Calculated properties

Calculations on calcium hydride [Fm-3m, cubic] (under 16 GPa) with PBE yield a cell volume per atom of 10.5 Å³ per atom. Experimentally, CaH2 (Pnma) at ambient pressure has a volume of 12.23 Å³/atom (293 K, diffraction).

Calculations on rhombohedral double perovskite Ba2BiTaO6 (-1% uniaxial strain parallel to [0001]) with PBEsol yield a cell volume per atom of 15.6 Å³ per atom.

Calculations on Ir3CoAl6 [P3m1, trigonal] with AM05 yield a cell volume per atom of 14.9 Å³ per atom.

With PET-OMAD-S (machine-learned potential), we obtain for TaVO5 [Pm, monoclinic] (under 10 GPa) a cell volume per atom of 11.1 Å³ per atom. As measured, TaVO5 (Pnma) at ambient pressure has a volume of 16.19 Å³/atom (diffraction).

With LDA, we obtain for cubic perovskite CsCdF3 [Pm-3m] (+1% biaxial strain in the (111) plane) a cell volume per atom of 17.1 Å³ per atom.

Calculations on zinc-blende GaSb [F-43m] with WC yield a cell volume per atom of 29.2 Å³ per atom.

With r2SCAN, we obtain for GeSi2O6 [C222, orthorhombic] (-1.6% (001) biaxial strain) a cell volume per atom of 14.3 Å³ per atom.

Calculations on Bi2SbS3 [P-3m1, trigonal] (under 0.5 GPa) with PET-OMat-S (machine-learned potential) yield a cell volume per atom of 24.4 Å³ per atom.

Calculations on rock-salt HfN [Fm-3m] (-2.4% biaxial strain in the (001) plane) with PET-OMat-S (machine-learned potential) yield a cell volume per atom of 11.2 Å³ per atom. As measured, unstrained HfN (Fm-3m) has a volume of 11.53 Å³/atom (diffraction).

Calculations on Co2Ni3Cu2 [Cm, monoclinic] (+0.8% uniaxial strain parallel to [001]) with PET-OMat-S (machine-learned potential) yield a cell volume per atom of 11.1 Å³ per atom.

Calculations on CoRh [P-6m2, hexagonal] with PBE yield a cell volume per atom of 12.9 Å³ per atom.

Calculations on ordered Cd0.5Zn0.5Te [R3m, rhombohedral] (-4.5% (0001) biaxial strain) with bond-order (force field) yield a cell volume per atom of 29.0 Å³ per atom.

Calculations on SnZnO2 [P4mm, tetragonal] with LDA yield a cell volume per atom of 16.1 Å³ per atom.

Calculations on AgSb2 [P2_1/c, monoclinic] with PBE+D4 yield a cell volume per atom of 29.4 Å³ per atom.

Calculations on YAg2InH8 [I-4, tetragonal] with PET-MAD-S 1.6 (machine-learned potential) yield a cell volume per atom of 10.9 Å³ per atom.

With Stillinger-Weber (force field), we obtain for Hg5S2Se2Te [R3m] a cell volume per atom of 27.8 Å³ per atom.